Calculations on Hf₄NbMoN₆ [Amm2] with PBEsol+SOC yield a N(E) within ~0.4 eV of EF of 0.330 states/eV per atom. Calculations on Cu₂B₂S₃Se [Pc] with HSE06 yield a density of 4.543 g cm⁻³, a mean distance to the closest neighbouring atom of 2.034 Å, a lattice parameter along the a axis of 5.763 Å, a cell parameter along the b axis of 7.223 Å, a c-axis length of 5.839 Å and a conventional-cell β of 103.1 °. Calculations on lithium hexafluorostannate [P321] (+2% biaxial strain in the (10-10) plane) with r2SCAN+D3(BJ)-ATM yield a calculated electronic band gap of 6.42 eV. With HSE06, we obtain for MgYPd₅AsP [P4mm] a calculated electronic band gap of 0.00 eV. With PBEsol, we obtain for WC-type tantalum nitride (+2.25% shear strain between [1-100] and [11-20]) a N(E) within ~0.2 eV of EF of 0.031 states/eV per atom, a strain energy of 3.844 meV atom⁻¹ and a shear stress of 5.238 GPa. Calculations on C₁₆H₄F₆P₂Se₂ [P-1] (at 6 GPa) with HSE06+D3 yield a calculated lowest direct bandgap of 1.764 eV. Calculations on ReAu₃Cu [C2/c] (-1% biaxial strain in the (100) plane) with MACE-MPA-0 (machine-learned potential) yield a mean atomic volume of 16.1 Å3/atom. With PBEsol+D3(BJ), we obtain for P₄SO₆ [P2₁/c] a harmonic mean of the directional hole effective masses of 1.068 m0. Calculations on TiNbGa₂As₂ [P4mm] with PET-OMAD-S (machine-learned potential) yield a C44 of 48.96 GPa, a Poisson's ratio νH in the Hill approximation of 0.286, a polycrystalline P-wave velocity of 5.260 km/s, a S-wave velocity of the polycrystalline material of 2.877 km/s and a θD from the mean sound velocity of 375.3 K. With HISS, we obtain for C₁₂H₁₂N₂Te₂ [P-1] (at 8 GPa) a calculated lowest direct bandgap of 1.954 eV and a harmonic mean of the directional hole effective masses of 0.736 m0. With r2SCAN, we obtain for ordered Nb₀.₃₇₅Ta₀.₆₂₅ [P4/mmm] (on the lattice of V3Ta5) a calculated electronic band gap of 0.00 eV. Calculations on EuCa₆ [R-3] (-1.2% biaxial strain in the (0001) plane) with HSE06 yield a spin polarization near the Fermi level of 21.72 % and a maximum atom-resolved spin moment of 7.332 Bohr magnetons. With PBEsol, we obtain for Ti₂CrPt₉ [P4/mmm] a mean atomic volume of 14.7 Å3/atom. Calculations on CrWB₈ [Pmn2₁] (at 8 GPa) with r2SCAN yield a N(E) within ~0.4 eV of EF of 0.102 states/eV per atom. With MACE-MPA-0 (machine-learned potential), we obtain for hexalithium uranate [R-3m] a mean atomic volume of 11.9 Å3/atom. As measured, it has a volume of 11.35 Å³/atom (diffraction). Calculations on Cr₃Mo₃Ge₂ [R32] with LDA yield a N(E) within ~0.2 eV of EF of 0.684 states/eV per atom.